Simulation summary

DFT-r2SCAN gives HfZrSiGe in Pm (under biaxial strain of -2% in the (001) plane) a density of states within about 0.2 eV of the Fermi level of 0.285 states/eV per atom, an energy relative to the unstrained cell of 11.66 meV/atom and a mean in-plane stress, positive in tension of -5.391 GPa. HSE06@PBE predicts that CsRbPt₃S₄ in Cmmm has a computed band gap of 2.5 eV. SevenNet-0 (machine-learned potential) gives Ni₂PtPd in Pmmm a formation energy of 0.0 eV/atom. DFT-HSE06 predicts that MgCdS₂ in I4̄2d has a computed band gap of 3.3 eV. DFT-PBEsol predicts that a 2D slab of V₂Se₂Te has a density of states at the Fermi level of 0.723 states/eV per atom, a spin polarisation near the Fermi level of 52.39 % and a largest spin moment on one atom of 1.891 μB. DFT-PBEsol gives Si₃C₂Ge in Pmm2 (under biaxial strain of -0.8% in the (010) plane) (remark: doubtful: the k-mesh, or the interpolation on it, may be too coarse) a lattice constant a of 3.064 Å, a lattice constant b of 10.63 Å, a lattice constant c of 4.767 Å, a density of 3.869 g/cm³, a mean distance to the nearest neighbour of 1.978 Å and a shortest distance from Ge to its first shell of neighbours of 2.313 Å. DFT-PBE gives MgZn₃O₄ in Pmm2 (+1.5% (001) biaxial strain, out-of-plane dimension fixed) an electron effective mass of 0.19 m_e. DFT-PBEsol predicts that Pd2GeSi in P21 (+3% biaxial strain in the (100) plane) has a longest distance from Pd to its first shell of neighbours of 3.320 Å and a strain normal to the (100) plane of -3.040 %. PBE+D3(BJ) gives MgBrI in P3m1 a lowest optical phonon at the zone centre (negative if imaginary) of 78.42 cm⁻¹. DFT-r2SCAN predicts that Ta₂Co in I4/mcm has a density of states within about 0.2 eV of the Fermi level of 0.854 states/eV per atom. HSE06@PBE gives willemite-II Si₃N₄ (uniaxial [111] strain of -1.2%) a computed smallest direct gap of 5.593 eV. Experiment gives unstrained Si3N4 (γ, spinel, Fd-3m) a band gap of 5.05 eV. HSE06@PBE predicts that ZnP₄ in P4₁2₁2 has a computed smallest direct gap of 1.609 eV. DFT-PBE gives CoNi₂GeAl₂ in P4mm (uniaxial [110] strain of +2.4%) a volume of 12 Å³/atom. DFT-PBE gives ScBa2NbO6 in P4/mmm (+4.5% biaxial strain in the (001) plane, other dimensions held) (remark: doubtful) an electron effective mass of 0.50 m_e. RPBE gives InGaSe2 in P4/mmm a formation energy of -0.3 eV/atom. DFT (LDA) predicts that MoSSe in P3m1 (+3% (0001) biaxial strain, out-of-plane dimension fixed) has a computed smallest direct gap of 0.551 eV. r2SCAN+rVV10 gives WVS₂Te₂ in P3m1 (under biaxial strain of +4.5% in the (0001) plane) (remark: doubtful: it includes the strain energy of another functional's geometry) an energy relative to the unstrained cell of 17.03 meV/atom. DFT-PBEsol predicts that Ca₃Ag₃P₂As in P6̄ (uniaxial [11̄00] strain of -1%) has a lattice constant a of 6.939 Å, a lattice constant c of 4.185 Å, a density of 5.491 g/cm³, a mean distance to the nearest neighbour of 2.723 Å, a shortest distance from Ag to its first shell of neighbours of 2.618 Å and a longest distance from Ag to its first shell of neighbours of 3.318 Å. DFT-PBEsol predicts that K3InCl6 in Fm-3m (at 3 GPa) (remark: doubtful) has a hole mass (harmonic mean over directions) of 1.721 m_e. PET-OMAD-S (machine-learned potential) predicts that HfZrNbN3 in Imm2 (+0.8% biaxial strain in the (001) plane) has a volume of 11 Å³/atom. revPBE+D3(BJ) gives 1T-SnSe₂ in P3̄m1 (+2.25% strain along [112̄0], no Poisson relaxation) (remark: doubtful: the gap is so narrow that the bands may be crossed or inverted) a computed band gap of 0.0 eV. Experimentally, unstrained SnSe2 (1T layered hexagonal (trigonal), P-3m1) has a band gap of 1.0 eV (optical absorption). DFT-PBE gives FeCoCuPb in F4̄3m a mean Fermi velocity of 4.444 10⁵ m/s and a largest spin moment on one atom of 2.779 μB. DFT-PBE gives Ta4TiNbC2N4 in P3m1 a density of states within about 0.4 eV of the Fermi level of 0.450 states/eV per atom and a spin polarisation near the Fermi level of 5.59 %. PET-MAD-S 1.6 (machine-learned potential) predicts that rock-salt LaS in Fm-3m (remark: without LO-TO splitting) has a highest zone-center phonon of 236 cm-1. DFT-PBE gives a 2D slab of ReSSe a mean distance to the nearest neighbour of 2.440 Å, a height between the outermost atoms of 3.396 Å, a lattice constant a of 3.105 Å, a lattice constant b of 5.869 Å and a mean distance from the Re site to its 6 nearest neighbours of 2.484 Å. DFT-PBE gives SnZnO2 in P-4m2 a volume of 16 Å³/atom. DFT-PBE predicts that α-WO₃ in P4/nmm (under biaxial strain of -1% in the (110) plane) has a volume of 14 Å³/atom. Experiment gives unstrained WO3 (P4/nmm) a volume of 13.83 Å³/atom (diffraction). DFT (LDA) gives ScBi in Fm3̄m a volume of 25 Å³/atom. HSE06@PBE predicts that Ta2O5 in Cmmm (-1% biaxial strain in the (100) plane) has a computed band gap of 4.0 eV. Experimentally, unstrained Ta2O5 (phase not stated) has a band gap of 4.0 eV (approximate). PBE+D3(BJ) predicts that Cd₂Sb₂Te₅ in P3̄m1 (uniaxial [112̄0] strain of +1.5%) has a volume of 29 Å³/atom. DFT-PBE predicts that CdZnW₂O₈ in P2 has an electron effective mass of 1.65 m_e. optB88-vdW predicts that ScSb₃Se₃Te₃ in R3m has a hole mass (harmonic mean over directions) of 0.512 m_e.